Calculated properties

1. Pd$_{6}$SbTe$_{2}$ [#107], biaxially strained by +1% in the (001) plane: PBEsol+DMFT largest screened d-shell local moment in the paramagnetic phase 0.024 μ_B, largest instantaneous d-shell magnetic moment 0.722 μ_B, m*/m$_{band}$ 1.039
2. Hf3AuN [Pm-3m], +2% biaxial strain in the (110) plane: PET-OMat-S (machine-learned potential) volume 17 Å3/atom
3. CaLa3Ni2Si2 [P1]: SevenNet-l3i5 (machine-learned potential) (remark: doubtful: it relaxed to a cell whose proportions differ from the given one's by over 8%) volume 24 Å3/atom
4. Mn2TiS4 [Cm], +1.6% biaxial strain in the (001) plane, other dimensions held: WC calculated bandgap 0.0 eV
5. bcc P: r2SCAN+D3(BJ) crystal density 3.694 g/cm³, mean nearest-neighbour distance 2.625 angstrom, cell parameter a 3.031 angstrom, minimum nearest-neighbour distance for P 2.625 angstrom; vs measured: P (phase not stated): density 1.83 g/cm³ (293 K)
6. Ta$_{5}$Au$_{3}$ [#123]: LDA (VWN) density of states within about 0.2 eV of the Fermi energy 0.622 states/eV per atom
7. Fe$_{2}$CoMn$_{3}$ [#10], biaxially strained by -0.5% in the (010) plane: r²SCAN (remark: doubtful) density of states within about 0.4 eV of the Fermi energy 1.090 states/eV per atom, maximum local spin moment 2.555 μ_B
8. MnCoPtNi [#47]: AM05 density of states within about 0.2 eV of the Fermi energy 1.226 states/eV per atom, spin polarization around the Fermi energy 31.09 %, maximum local spin moment 2.828 μ_B
9. V$_{2}$Ni$_{3}$ [#63]: HSE03 total magnetic moment per atom 0.7 μB/atom
10. Ti4MoWNi2 [P4/mmm]: OFR2 volume 14 Å3/atom
11. Ba$_{2}$NiF$_{6}$ [#139]: HSE06 maximum local spin moment 1.799 μ_B; vs measured: ordered moment 1.9 μB (tetragonal, for Ni, 4.2 K)
12. Cu$_{2}$Al$_{3}$ [#164], uniaxial strain ∥ [1$\bar{1}$00]: +2.4%: r²SCAN volume 15 Å3/atom
13. HfPd$_{4}$Zn [#216]: PET-OMat-S (machine-learned potential) isotropic shear modulus μ (Hill approximation) 54.42 GPa, E$_{VRH}$ 145.5 GPa, elastic stiffness coefficient c$_{11}$ 197.8 GPa, elastic stiffness coefficient c$_{12}$ 124.6 GPa, elastic stiffness coefficient c$_{44}$ 70.94 GPa, isotropic Poisson ratio (VRH) 0.337
14. Ti$_{3}$VN$_{4}$ [#65], biaxially strained by -1.5% in the (001) plane: GFN1-xTB (tight binding) E$_{strain}$ 3.961 meV per atom, avg. in-plane stress (+ = tension) -5.700 GPa
15. RbMgCuTe$_{2}$ [#119]: HSE06 calculated bandgap 2.6 eV
16. Lu$_{3}$SiN [#63]: BLYP (remark: doubtful: it includes the strain energy of another functional's geometry) formation energy from the elements -1.0 eV/atom
17. SnAs$_{2}$Se$_{2}$Te$_{2}$ [#119]: PET-OMat-S (machine-learned potential) volume 27 Å3/atom
18. Ge$_{6}$SSe$_{2}$Te$_{3}$ [#12]: HSE06@PBE calculated bandgap 0.5 eV
19. Ti$_{3}$ZrC$_{3}$ [#63], cell parameters taken from Ti$_{3}$VC$_{3}$: GGA-PBEsol incompressibility 295 GPa
20. CaLi$_{4}$P$_{2}$ [#65]: LDA (remark: doubtful: it includes the strain energy of another functional's geometry) formation energy from the elements -0.7 eV/atom
21. Ti$_{3}$Cu$_{4}$ [#139], uniaxial strain ∥ [110]: +0.75%: GGA-PBEsol density of states within about 0.2 eV of the Fermi energy 0.555 states/eV per atom, spin polarization around the Fermi energy 4.03 %, maximum local spin moment 0.218 μ_B, E$_{strain}$ 0.381 meV per atom, σ$_{uniaxial}$ (tensile > 0) 1.710 GPa; vs measured: unstrained Ti3Cu4 (I4/mmm): ordered moment 0.17 μB (single crystal, for Ti, 5 K, single-crystal neutron diffraction)
22. Y2MnFe3Ge4 [C222]: GGA-PBEsol density of states within about 0.2 eV of the Fermi energy 0.891 states/eV per atom, spin polarization around the Fermi energy -50.34 %, maximum local spin moment 2.215 μ_B
23. In3PAs2 [Pm], Pm order with 44% unlike pairs: GGA-PBEsol isotropic shear modulus μ (Hill approximation) 26.99 GPa, E$_{VRH}$ 70.15 GPa, isotropic Poisson ratio (VRH) 0.300, empirically predicted hardness H$_{V}$ 4.076 GPa, longitudinal acoustic velocity (polycrystalline average) 4.205 km/s, shear sound speed (polycrystalline) 2.249 km/s
24. Na$_{2}$Li$_{2}$HfS$_{2}$O$_{2}$ [#12]: HSE06 mean distance d$_{avg}$ of the 4 nearest atoms from the Hf site 2.152 angstrom
25. Os$_{2}$As$_{2}$TeSe [#2]: GGA-PBEsol volume 19 Å3/atom
26. Cd5Cu [Cmmm]: GGA-PBEsol formation energy from the elements 0.1 eV/atom
27. CoAuSn$_{2}$ [#164]: PET-OMat-S (machine-learned potential) minimum optical phonon frequency ω$_{min}$ at the Γ point (imaginary modes negative) 91.87 cm⁻¹
28. Ir$_{3}$Si$_{2}$ [#164], biaxially strained by -1% in the (0001) plane: GGA-PBEsol calculated bandgap 0.0 eV
29. Sr$_{2}$AlTaO$_{6}$ [#123], initial space group P4/mmm, form 2: r²SCAN energy relative to the P4/mmm (form 1) phase 9.75 meV per atom
30. NiAl$_{3}$ [#47], biaxially strained by -0.8% in the (001) plane: vdW-DF volume 15 Å3/atom
31. Ge3Si2C [P3m1]: LAK calculated bandgap 0.0 eV
32. NiSnPd$_{3}$Al [#187]: PET-OMat-S (machine-learned potential) formation energy from the elements -0.5 eV/atom